r2SCAN+rVV10 run on Ti2NbCo6Ga3 (Immm, #71) (remark: doubtful: it includes the strain energy of another functional's geometry) finished: formation energy referenced to the Fm-3m phases of TiCo2Ga and NbCo2Ga = 4.041 meV/atom
PET-OMat-S (machine-learned potential) run on MoNiGa (Imma) finished: bulk elastic modulus = 200 GPa
hybrid DFT (HSE06) run on NaCaAs (F-43m, #216) finished: computed energy band gap = 2.3 eV
DFT (r2SCAN) run on RuSi (P4/nmm) (remark: without LO-TO splitting) finished: top zone-centre optical mode = 421 cm^-1
GW (G₀W₀@r2SCAN) run on MgSiPBi (I212121) finished: computed energy band gap = 0.9 eV
r2SCAN+SOC run on ReFePd (P3m1), on the lattice of ReFeNi finished: computed energy band gap = 0.0 eV
GLLB-SC run on CaMgTe2 (R-3m, #166), -1.2% equibiaxial strain in (0001) finished: computed minimum direct band gap = 4.110 eV
vdW-DF2 run on SnGeSe4 (C2, #5) (remark: doubtful: it relaxed to a cell whose proportions differ from the given one's by over 8%; without LO-TO splitting) finished: top zone-centre optical mode = 247 cm^-1
DFT (r2SCAN) run on Y3AuAg2 (P-3m1, #164) finished: density of states within about 0.2 eV of the Fermi energy = 0.590 states/eV per atom, orientationally averaged unscreened plasma frequency = 4.716 eV, Drude plasma frequency for light polarized in the basal plane = 4.766 eV, Drude ħω_p (c-axis component) = 4.616 eV, directionally averaged resistivity–mean free path product = 13.39 10⁻¹⁶ Ω m², product of resistivity and electron mean free path in the ab plane = 13.16 10⁻¹⁶ Ω m²
DFT (r2SCAN) run on Rb2PbCd2Te4 (C2/m, #12) finished: computed energy band gap = 1.5 eV
DFT (r2SCAN) run on Cs2SeCl4Br2 (I4/mmm, #139), -1.5% equibiaxial strain in (001) (remark: without LO-TO splitting) finished: top zone-centre optical mode = 261 cm^-1
SCAN+rVV10 run on HfZrN2O (I4mm, #107) (remark: doubtful) finished: conduction-band effective mass = 0.35 m0
DFT (r2SCAN) run on KLiGeF6 (P312) finished: conduction-band effective mass = 0.70 m0
Stillinger-Weber (force field) run on Cd2Zn3S2Se3 (Imm2, #44), +0.5% equibiaxial strain in (001) finished: average volume per atom = 24 A^3/atom
LDA+SOC run on LiYSe2 (P4/mmm, #123) (remark: doubtful: the gap is so narrow that the bands may be crossed or inverted) finished: computed energy band gap = 0.0 eV
PET-OMat-S (machine-learned potential) run on barium diselenide (I4/mcm, #140) finished: average volume per atom = 32 A^3/atom [experiment: BaSe2 (C2/c): volume 33.10 Å³/atom (diffraction)]